Simulation summary

Measurements on LaAlO3 (R-3c) find a band gap of 5.6 eV (single crystal, optical measurement). At the HSE03 level, lanthanum aluminate (LaAlO3) [P-6m2] shows a theoretical band gap of 2.74 eV.